DFT results

optB88-vdW run on intermetallic SrLiBi (space group P6_3/mmc) finished: bulk modulus = 32 GPa
PBEsol run on BeZnPb2SbPAs2 (space group P1) finished: density of states within about 0.4 eV of the Fermi level = 0.156 states/eV per atom, shear modulus (Hill average) = 27.42 GPa, Young's modulus (Hill average) = 70.67 GPa, highest zone-centre vibration of the computed cell = 544.6 cm⁻¹, energy of mixing from BeZnPb2P2As2 and BeZnPb2Sb2As2 in the P1 structure = 10.03 meV/atom, Poisson's ratio (Hill average) = 0.289
DD-r2SCANH run on Ca4PBiO (space group I4mm) finished: computed smallest direct gap = 2.162 eV
r2SCAN run on chalcopyrite silver aluminium sulfide, at p = 1 GPa finished: change in volume = -1.371 %
LDA run on BN (boron nitride) (space group F-43m), (110) in-plane biaxial strain of +2.4% finished: computed band gap = 4.14 eV; vs lab value: unstrained BN (cubic, F-43m): band gap = 6.4 eV
rigid-ion Morse (force field) run on MgO (magnesium oxide) (space group R3m) finished: volume = 12.1 Å³/atom; vs lab value: MgO (Fm-3m): volume = 9.34 Å³/atom (diffraction)
r2SCAN+SOC run on SrRhSi6 (strontium rhodium silicide) (space group P4/mmm) finished: energy of formation = -0.28 eV/atom
HLE17 run on W3TaSi8 (space group P4/mmm) finished: density of states within about 0.4 eV of the Fermi level = 0.196 states/eV per atom
PET-OMat-S (machine-learned potential) run on intermetallic Nb2CoRh5 (space group I4/mmm) finished: shear modulus (Hill average) = 134.7 GPa, Young's modulus (Hill average) = 337.5 GPa, highest zone-centre vibration of the computed cell = 246.2 cm⁻¹, energy of mixing from NbRh3 and NbCo3 in the Pm-3m structure = 13.21 meV/atom, Poisson's ratio (Hill average) = 0.253, longitudinal speed of sound in a polycrystal = 6.106 km/s
r2SCAN run on 2H delafossite cuprous aluminate, (11-20) in-plane biaxial strain of -2.4% finished: energy relative to the unstrained cell = 18.95 meV/atom, mean in-plane stress, positive in tension = -13.26 GPa
PBEsol+DMFT run on MgZrNi4 (space group F-43m) finished: computed band gap = 0.00 eV
HSE06 run on intermetallic Hf3MoIr2 (space group Cmmm) finished: computed band gap = 0.00 eV
rev-vdW-DF2 run on AlBN2 (space group Pm), (100) in-plane biaxial strain of -0.75% finished: energy relative to the unstrained cell = 1.047 meV/atom, mean in-plane stress, positive in tension = -2.288 GPa
MACE-MPA-0 (machine-learned potential) run on Ga2STe2 (space group I4_1md) (remark: doubtful: the cell is unstable against strain in DFT) finished: elastic constant C11 = 31.76 GPa, elastic constant C12 = 27.07 GPa, elastic constant C13 = 5.86 GPa, elastic constant C33 = 24.15 GPa, elastic constant C44 = 10.27 GPa
BEEF-vdW run on hexagonal Sb2Te (space group P-3m1), +3% biaxial strain in the (0001) plane, other dimensions held (remark: without LO-TO splitting) finished: top optical phonon = 160 cm-1; vs lab value: Sb2Te (P-3m1): highest zone-centre phonon = 162 cm⁻¹ (film, Raman at room temperature)
r2SCAN+rVV10 run on WMoTe4 (tungsten molybdenum telluride) (space group R3m) finished: density = 8.455 g/cm³, mean distance to the nearest neighbour = 2.722 Å, lattice constant a = 3.545 Å, lattice constant c = 42.79 Å, mean distance from the Te site to its 3 nearest neighbours = 2.722 Å
r2SCAN run on scheelite strontium tungstate (space group I4_1/a) (remark: without LO-TO splitting) finished: top optical phonon = 933 cm-1; vs lab value: highest zone-centre phonon = 921 cm⁻¹ (room-temperature Raman scattering)
BLYP run on Na2GeMoN4 (space group I-4) finished: hole mass (harmonic mean over directions) = 1.945 m_e
MACE-MPA-0 (machine-learned potential) run on TlGaAlP3 (thallium gallium aluminum phosphide) (space group P3m1) finished: elastic constant C44 = 23.39 GPa, Poisson's ratio (Hill average) = 0.332, longitudinal speed of sound in a polycrystal = 4.953 km/s, transverse speed of sound in a polycrystal = 2.487 km/s, elastic Debye temperature = 292.4 K
HSE06 run on LaMo2Si2C (space group P4/mmm), +2.4% uniaxial strain along [110] finished: computed band gap = 0.00 eV
PBEsol run on ZrNiCuAl (space group P-6m2) finished: lowest optical phonon at the zone centre (negative if imaginary) = 123.4 cm⁻¹, resistivity from phonons at 300 K (in the basal plane) = 37.79 μΩ cm, resistivity from phonons at 300 K (along c) = 109.2 μΩ cm, electron-phonon coupling constant λ = 0.456, electrons' mean free path at 300 K = 3.885 nm
r2SCAN run on Hf2Cr3Mn (space group R-3m), +3.6% uniaxial strain along [11-20] finished: lattice constant a = 4.960 Å, lattice constant c = 12.03 Å, density = 10.78 g/cm³, mean distance to the nearest neighbour = 2.600 Å, shortest distance from Mn to its first shell of neighbours = 2.464 Å, longest distance from Mn to its first shell of neighbours = 2.480 Å
LDA run on TiTaSi (titanium tantalum silicide) (space group P4/nmm) finished: density of states within about 0.2 eV of the Fermi level = 0.601 states/eV per atom
HSE06 run on intermetallic FeRh2In (space group P4/mmm), at p = 12 GPa finished: net moment = 1.28 μB/atom
PBEsol run on KLiSO4 (potassium lithium sulfate) (space group F-43m) finished: Poisson's ratio (Hill average) = 0.426
HSE06 run on intermetallic LaPdCuZn (space group R3m) (remark: without LO-TO splitting) finished: top optical phonon = 187 cm-1
HISS run on Sc6S2Se2Te5 (space group C2/m) finished: computed smallest direct gap = 1.673 eV
r2SCAN+D3(BJ) run on Zn3InAlS6 (zinc indium aluminum sulfide) (space group R3m) finished: lowest optical phonon at the zone centre (negative if imaginary) = 33.54 cm⁻¹
HSE06 run on intermetallic Hf2V (space group P4/nmm) finished: volume = 19.7 Å³/atom
PET-OMat-S (machine-learned potential) run on intermetallic TaPt6Al (space group P4/mmm) finished: shear modulus (Hill average) = 91.57 GPa, Young's modulus (Hill average) = 243.1 GPa, elastic constant C11 = 330.5 GPa, elastic constant C12 = 187.2 GPa, elastic constant C13 = 190.6 GPa, elastic constant C33 = 317.8 GPa
vdW-DF run on K2PoI6 (space group I4/m) finished: energy of formation = -1.18 eV/atom
HSE06 run on Sr2CAs2ClBr (space group Cm) (remark: without LO-TO splitting) finished: top optical phonon = 1116 cm-1